Computed values

[r2SCAN meta-GGA] Hf₃VC₃N [No. 8], constrained to the Ti₃VC₃N lattice: mean nearest-neighbour (NN) spacing = 2.102 Å, average distance from the Hf site to its 6 nearest neighbors = 2.160 Å
[TPSS] HfMo₂Se₈ [No. 164] (remark: doubtful): electron band mass = 0.79 m0
[r2SCAN meta-GGA] marcasite FeS2 [Pnnm]: average volume per atom = 13.5 Å^3/atom; vs measured: volume = 13.61 Å³/atom (diffraction)
[r²SCAN+D3(BJ)] CBr₄ [No. 121], P = 3 GPa: hole eff. mass (directional harmonic avg.) = 1.024 m0
[DFT (PBEsol)] Fe₂WCSn [No. 123], constrained to the Fe₂CrCSn lattice: magnetization M = 0.55 μB/atom
[r2SCAN meta-GGA] SmAg₂Ge₂ [No. 139]: mean density of states in a window of roughly ±0.2 eV centred on E_F = 0.898 states/eV per atom, spin polarization around the Fermi energy = 70.02 %, maximum local spin moment = 5.338 Bohr magnetons
[PET-OMAD-S (machine-learned potential)] TiHfCN [No. 160]: E_form = -1.49 eV atom⁻¹
[r2SCAN meta-GGA] Zr5TaGe4 [P4/m], -2% biaxial strain in the (001) plane: strain energy = 14.43 meV atom⁻¹, average in-plane normal stress (+ tensile, − compressive) = -6.175 GPa
[DFT (PBEsol)] AmCl₂ [No. 14]: bulk modulus B_0 = 23 GPa
[DFT (PBEsol)] SrCaHf₂O₆ [No. 123]: average volume per atom = 13.6 Å^3/atom
[PET-OMat-S (machine-learned potential)] AuIn2SnBi [P3m1], -1.5% biaxial strain in the (0001) plane: strain energy = 1.902 meV atom⁻¹, average in-plane normal stress (+ tensile, − compressive) = -0.713 GPa
[vdW-DF2] Sn3Si2C3 [Fmm2], on the lattice of Ge3Si2C3: mean density of states in a window of roughly ±0.2 eV centred on E_F = 0.079 states/eV per atom
[PET-MAD-S 1.6+D3(BJ) (machine-learned potential)] La₂STeH₂ [No. 164], +1% [11̄00] uniaxial strain: strain energy = 0.716 meV atom⁻¹, uniaxial stress (+ tensile, − compressive) = 1.109 GPa
[DFT (PBEsol)] Zr₃Ir₂Cu [No. 123]: E_form = -0.59 eV atom⁻¹
[HSE06 hybrid DFT] NiAlGe [No. 216]: mean density of states in a window of roughly ±0.2 eV centred on E_F = 0.260 states/eV per atom, ⟨v_F⟩ = 11.66 10⁵ m/s
[PET-OMat-S (machine-learned potential)] ordered GeS₀.₈Se₀.₂ [No. 87]: min. optical phonon freq. at Γ (imag. as negative) = -128.4 cm⁻¹